First-principles data

With HSE, we obtain for Na substituting for Cd in Cu2CdSiS4 [Pmn21] (1 in 4) a computed widest DOS gap near the Fermi level E_F of 2.503 eV and a computed energy separation between the highest filled and lowest empty states of 0.000 eV. Experimentally, undoped Cu2CdSiS4 (orthorhombic, Pmn21) has a band gap of 2.45 eV.
Calculations on Na on the Li site in LiCl2 (lithium chloride) [#2] (on 1 of 8 sublattice sites) with r2SCAN0 (remark: doubtful: it relaxed to a cell whose proportions differ from the given one's by over 8%) yield a computed widest DOS gap near the Fermi level E_F of 5.303 eV and a computed energy separation between the highest filled and lowest empty states of 5.303 eV.
With PBE0, we obtain for BaHSI [#186] a computed widest DOS gap near the Fermi level E_F of 5.650 eV and a computed energy separation between the highest filled and lowest empty states of 5.650 eV.
With HSE, we obtain for Sn2Cd2PSb3 [#5] a computed widest DOS gap near the Fermi level E_F of 0.292 eV and a computed energy separation between the highest filled and lowest empty states of 0.292 eV.
Calculations on InGaN2 [Cc] with r2SCANh yield a computed widest DOS gap near the Fermi level E_F of 1.502 eV and a computed energy separation between the highest filled and lowest empty states of 1.502 eV. Experiment gives In0.5Ga0.5N (alloy, wurtzite, P63mc) a band gap of 1.75 eV (film, 295 K, optical absorption).
Calculations on P on the Se site (site 1 of 2) in a sheet of ZrSe2I2 (on 1 of 12 sublattice sites) with WC (remark: doubtful) yield a computed widest DOS gap near the Fermi level E_F of 0.476 eV.
Calculations on BiYO2I2 [#99] with r²SCAN yield a computed widest DOS gap near the Fermi level E_F of 2.253 eV and a computed energy separation between the highest filled and lowest empty states of 2.253 eV.
Calculations on As on the B site in w-boron nitride [#186] (on 1 of 36 sublattice sites) with HSE (remark: doubtful: this method may have relaxed the cell to another structure than the given one) yield a computed widest DOS gap near the Fermi level E_F of 3.932 eV and a computed energy separation between the highest filled and lowest empty states of 3.932 eV. In the lab, undoped BN (hexagonal, P63/mmc) shows a band gap of 5.95 eV.
Calculations on Al on the Ga site in H3GaNF3 [#5] (on 1 of 6 sublattice sites) with GW (G₀W₀@HSE06) (remark: doubtful: the cells may differ in a second way, such as a distortion that only some of them made, so their differences needn't come from the stated change) yield a computed widest DOS gap near the Fermi level E_F of 10.41 eV and a computed energy separation between the highest filled and lowest empty states of 10.41 eV.
Calculations on In on the Hg site in CdHgZnS3 (cadmium mercury zinc sulfide) [#4] (on 1 of 6 sublattice sites) with HSE yield a computed widest DOS gap near the Fermi level E_F of 1.748 eV and a computed energy separation between the highest filled and lowest empty states of 0.000 eV.
Calculations on Ti on the Sn site in rutile tin dioxide [#136] (on 1 of 8 sublattice sites) with DD-PBE0 yield a computed widest DOS gap near the Fermi level E_F of 4.161 eV and a computed energy separation between the highest filled and lowest empty states of 4.161 eV. As measured, SnO2 (P42/mnm) has a band gap of 3.5 eV (n-type electrode).
With r²SCAN, we obtain for a neutral Mg vacancy (site 2 of 2) in Mg3Cd3Zn2Se8 (magnesium cadmium zinc selenide) [#81] (32 atoms/cell) (remark: doubtful: the moment doesn't fit the electron count, so bands are partly filled on this k-mesh) a computed widest DOS gap near the Fermi level E_F of 1.630 eV and a computed energy separation between the highest filled and lowest empty states of 0.000 eV.